KSmO2 (R-3m), +0.75% uniaxial strain along [11-20] by DFT-HSE06 => maximum local spin moment 4.913 μB
Ba2MnZnO2SeS (P3m1) by DFT-HSE06 => maximum local spin moment 4.466 μB
Cs2IrCl2Br4 (I4/mmm, tetragonal) by LAK => maximum local spin moment 0.736 μB
Fe2CoPd3 (P2/m) by r2SCAN+rVV10 => maximum local spin moment 3.282 μB
Ca3FeN3 (Cmcm, orthorhombic) by SCAN+rVV10 => maximum local spin moment 2.266 μB
Y2MnZrS6 (R3, rhombohedral), ↑↑ spin arrangement by LDA+U => maximum local spin moment 4.267 μB
CrF5 (C2/m, monoclinic) by HSE06+D3(BJ) => maximum local spin moment 1.049 μB
Ca2FeCuO4 (C2/m), at 4.5 GPa by DFT-PBEsol => maximum local spin moment 2.412 μB
Ba2MnTeO6 (Fm-3m) by HSEsol => maximum local spin moment 4.553 μB [experimental value: ordered moment 4.34 μB (for Mn, 2.1 K, neutron powder diffraction)]
TlCrF6 (R-3), +1.5% biaxial strain in the (0001) plane by r2SCAN+rVV10 => maximum local spin moment 2.528 μB, orbital moment of the most magnetic element -0.029 μB, strain energy 0.838 meV atom⁻¹, average in-plane stress (tensile positive) 0.660 GPa
CuMnCl3I (P1, triclinic) by DFT (LDA) => maximum local spin moment 3.541 μB
Cu2InNiF8 (Cmmm, orthorhombic) by r2SCAN+rVV10 => maximum local spin moment 1.745 μB
NiTa2O6 (Cmmm, orthorhombic) by PBEsol+U (remark: not the ground state) => maximum local spin moment 1.746 μB [experimental value: NiTa2O6 (P42/mnm): ordered moment 1.93 μB (for Ni, at 2 K, by neutron diffraction, on a powder)]
Mn3HgS2Se2 (R3m, rhombohedral) by DFT-HSE06 => maximum local spin moment 4.548 μB
ZrCuAl (Imma, orthorhombic) by DFT (LDA) (remark: doubtful: a missing or small moment may come from starting with too little spin, or none) => maximum local spin moment 0.000 μB
Pu2O2Se (P-3m1, trigonal) by DFT-r2SCAN => maximum local spin moment 4.963 μB
CuFeO2 (P63/mmc), spins up-up-down-down by WC => maximum local spin moment 1.032 μB, total energy with respect to the ferromagnetically initialised state 3.799 meV per Fe atom [experimental value: CuFeO2 (R-3m): ordered moment 4.4 μB (for Fe, by neutron diffraction)]
LuNiP2 (Cmmm) by DFT-PBE => maximum local spin moment 0.000 μB
C14H24N2NiO15P4 (C2/c), -2% biaxial strain in the (001) plane by DFT (LDA) => maximum local spin moment 1.530 μB
Tl2NiCl5 (I4mm, tetragonal) by mTASK => maximum local spin moment 0.927 μB
LaMnSb2 (P4/nmm) by DFT-HSE06 => maximum local spin moment 4.268 μB
HfReIr2Co2Al2 (P-4m2, tetragonal) by WC (remark: doubtful: the smearing may have much effect on the result) => maximum local spin moment 0.000 μB
CoMn2VO6 (P1, triclinic), constrained to the CoMn2NbO6 lattice by DFT-HSE06 (remark: doubtful) => maximum local spin moment 3.885 μB
Ba4HfSn2RuO12 (R-3m, rhombohedral) by HSEsol => maximum local spin moment 1.543 μB